VTiTaGe3 (Imm2, orthorhombic) | rev-vdW-DF2 | theoretical band gap 0.00 eV
RuNb3C2N2 (P3m1, trigonal), on the lattice of TaNb3C2N2 | HSE12+SOC | theoretical band gap 0.00 eV
C2N2S2Se (Pnma, orthorhombic), +1.2% biaxial strain in the (001) plane | HSE06+D3(BJ) | theoretical band gap 3.23 eV
Ba6Bi3N2 (I4/mmm, tetragonal) | GGA-PBEsol | theoretical band gap 0.00 eV
NbPdSi (Pnma), +2% uniaxial strain along [100] | r2SCAN+D3(BJ)+SOC | theoretical band gap 0.00 eV
TaNbSe (P4mm), P4mm order with 54% unlike pairs | mTASK | theoretical band gap 0.00 eV
wurtz-stannite Cu2FeSiS4, spins up-down-up-down | HSE06 hybrid DFT | theoretical band gap 2.13 eV
Sn3ZrSSe7 (Cm, monoclinic) | GW (G0W0@r2SCAN) | theoretical band gap 0.65 eV
ZnSiN2 (R3m) | HSE06 hybrid DFT | theoretical band gap 1.98 eV
1T-HfS2 (P-3m1) | HSE06+D3 | theoretical band gap 1.97 eV; vs measured: band gap 2.0 eV (1T layered)
Sc2CdGa2 (P4/mbm, tetragonal) | r2SCAN meta-GGA | theoretical band gap 0.00 eV
tungsten tetrabromide oxide (I4, tetragonal) | M11-L | theoretical band gap 1.46 eV
C3HClTe3 (P2_1/c, monoclinic) | DD-r2SCANH | theoretical band gap 1.78 eV
TaRh5 (Cmmm, orthorhombic), -0.5% biaxial strain in the (010) plane | HSE06 hybrid DFT | theoretical band gap 0.00 eV
chalcopyrite AgGaSe2 (I-42d), +1.12% shear strain between [001] and [110] | vdW-DF3-opt1 | theoretical band gap 0.15 eV; vs measured: unstrained AgGaSe2 (I-42d): band gap 1.76 eV (powder, room-temperature reflectance)
lanthanum monosilicate (C2/c, monoclinic), -1.5% biaxial strain in the (001) plane | HSE06 hybrid DFT | theoretical band gap 5.59 eV; vs measured: La2SiO5 (P21/c): optical gap 4.94 eV (undoped, indirect Tauc plot, diffuse reflectance)
Re3Ru (Imm2) | GGA-PBEsol | theoretical band gap 0.00 eV
Ti2Co3Ge (P63/mmc) | HISS | theoretical band gap 0.00 eV
LuNi2 (Fd-3m, cubic), on the lattice of ScNi2 | LAK | theoretical band gap 0.00 eV
Hf2W7 (P-3m1, trigonal) | HSE06 hybrid DFT | theoretical band gap 0.00 eV
AgNaIn2Te4 (I-42m) | MN15 | theoretical band gap 1.88 eV
stannite Cu2CdSiTe4 (I-42m, tetragonal), +2.4% biaxial strain in the (110) plane, other dimensions held | GGA-PBEsol | theoretical band gap 0.16 eV
Zr2Sn3Se10 (C2/m), +1.6% uniaxial strain along [010] | DFT-LDA | theoretical band gap 0.00 eV
Hf2OCl5 (I4/mmm) | HSE06 hybrid DFT | theoretical band gap 0.00 eV